Experimentally, ZnMoO4 (P-1) at ambient pressure has a volume of 14.27 Å³/atom (diffraction). At the B1WC level, zinc molybdate (space group I41/a) (at 8 GPa) shows a mean atomic volume of 10.1 Å^3/atom. According to PET-OMat-S (machine-learned potential), BaPb2F6 (space group Immm) (at 7.5 GPa) has a mean atomic volume of 17.1 Å^3/atom. At the SevenNet-0 (machine-learned potential) level, CsTlIn2Cl4 (space group P2/m) shows a mean atomic volume of 35.7 Å^3/atom. At the PET-OMat-S (machine-learned potential) level, Pd2AuAl3 (space group P4/mmm) shows a mean atomic volume of 15.2 Å^3/atom. According to r²SCAN, BaMg3SnN4 (space group Cm) has a mean atomic volume of 14.7 Å^3/atom. At the MACE-MPA-0 (machine-learned potential) level, CoAuSn4 (space group P4/mmm) shows a mean atomic volume of 23.0 Å^3/atom. At the PET-MAD-S 1.6 (machine-learned potential) level, Ac2NSeI (space group C2/m) shows a mean atomic volume of 31.4 Å^3/atom. At the r²SCAN level, LaY2NC2 (space group P-3m1) (+2% biaxial strain in the (0001) plane) shows a mean atomic volume of 17.6 Å^3/atom.